Computed values

Q: What does HSE06+D3 give for tetragonal CeVO4 in I4_1/amd, #141?
A: The volume is 14 Å³/atom.
In experiments on it, the volume is 14.62 Å³/atom (diffraction).

Task: estimate the HSE06+D3 result for brownmillerite Ca2Fe2O5.
Answer: elastic constant C33 241 GPa, elastic constant C44 72.3 GPa and elastic constant C66 69.0 GPa

Task: estimate the HSEsol result for ErPdBi in F-43m.
Answer: lattice constant a 6.558 Å
In experiments on it, a = 6.595 Å (300 K, powder X-ray diffraction).

Q: What does revTPSS give for AlB2-type TaB2?
A: The bulk modulus is 323 GPa.
Measurements on it find a bulk modulus of 336.3 GPa (AlB2-type hexagonal, powder, equation of state from high-pressure X-ray diffraction).

Q: What does LAK give for Cs2Ba3(P2O7)2 in P2_12_12_1, #19?
A: The calculated band gap is 5.3 eV.

Q: What does revPBE give for BaZnF4 in Cmc2_1, #36?
A: The electronic permittivity is 2.42.

Q: What does B3LYP give for Ca4GdO(BO3)3 in Cm (remark: of the electrons alone, at long wavelengths)?
A: The refractive index is 1.70 and the birefringence is 0.0357.
Measurements on it find a size of the birefringence of 0.035 (single crystal, at 532 nm).

Task: estimate the vdW-DF2 result for chalcopyrite LiGaTe2.
Answer: lattice constant a 6.533 Å and lattice constant c 12.415 Å
Experiment gives LiGaTe2 (I-42d) a = 6.338, c = 11.701 Å (chalcopyrite, 300 K, powder XRD).

Q: What does LAK give for B2 RhGa?
A: The energy of formation is -0.7 eV/atom.
Experimentally, it has a formation enthalpy of -146 kJ/mol (give or take 0.024, by direct synthesis calorimetry).

Task: estimate the G0W0@HSE06 result for rock-salt NiO (geometry optimized at the r²SCAN+U level).
Answer: calculated band gap 5.0 eV
In experiments on NiO (Fm-3m), the band gap is 3.7 eV (rock salt).

Task: estimate the r2SCAN+rVV10 result for LiF in Fm-3m, #225.
Answer: bulk modulus 80 GPa
In experiments on it, the bulk modulus is 66.5 GPa (isothermal, static compression).

Q: What does r²SCAN give for TaFe2 in P6_3/mmc, #194?
A: The energy of formation is -0.1 eV/atom.
In the lab, it shows a formation enthalpy of -57.8 kJ/mol.

Task: estimate the r²SCAN result for RbH2PO4 in I-42d.
Answer: energy of formation -2.0 eV/atom
In the lab, it shows a formation enthalpy of -1569.7 kJ/mol (298 K).

Task: estimate the GGA-PBEsol result for Ga2Sn2S5 in Pna2_1, #33.
Answer: volume 23 Å³/atom
When it is measured, the volume is 23.33 Å³/atom (diffraction).

Q: What does HSE06, corrected for spin-orbit coupling give for filled skutterudite LaFe4Sb12?
A: The energy of formation is -0.1 eV/atom.

Q: What does GGA-PBEsol give for Cr2GeC MAX phase?
A: The spin moment of Cr is 0.47 μB.

Q: What does HSE give for TlGaTe2 in I4/mcm, #140?
A: The lattice constant a is 8.589 Å and the lattice constant c is 6.885 Å.
Measurements on it find a = 8.429 Å.

Task: estimate the GGA-PBEsol result for YAlO3 in Pnma, #62 (remark: of the electrons alone, at long wavelengths).
Answer: refractive index 2.04 and birefringence 0.0367
In experiments on it, the refractive index is 1.95 (298 K, Ce-activated) and the size of the birefringence is 0.017 (single crystal, at 589 nm).

Task: estimate the HSE result for RbClO3 in R3m, #160.
Answer: calculated least direct gap 7.19 eV

Q: What does r2SCAN+D3 give for CsPbI2Br in Pnma, #62?
A: The lattice constant a is 8.978 Å, the lattice constant b is 11.625 Å and the lattice constant c is 8.605 Å.

Task: estimate the GGA-PBE result for tetragonal KO2 in I4/mmm.
Answer: volume 18 Å³/atom
When it is measured, the volume is 18.16 Å³/atom (diffraction).

Q: What does B3LYP give for rutile-type RuO2?
A: The energy of formation is -1.2 eV/atom.
Experiment gives RuO2 (P42/mnm) a formation enthalpy of -1.054 eV/atom (tetragonal, 298 K).

Q: What does AM05 give for sylvanite (AgAuTe4)?
A: The isotropic shear modulus is 21.7 GPa, the isotropic Young's modulus is 53.4 GPa, the isotropic Poisson's ratio is 0.233, the elastic constant C11 is 62.3 GPa, the elastic constant C12 is 24.8 GPa and the elastic constant C13 is 20.0 GPa.

Task: estimate the optB86b-vdW result for tetragonal Na3PS4 (remark: without LO-TO splitting).
Answer: top optical phonon 537 cm-1
Experiment gives Na3PS4 (P-421c) a highest zone-centre phonon of 570 cm⁻¹ (powder, 100 K, Raman).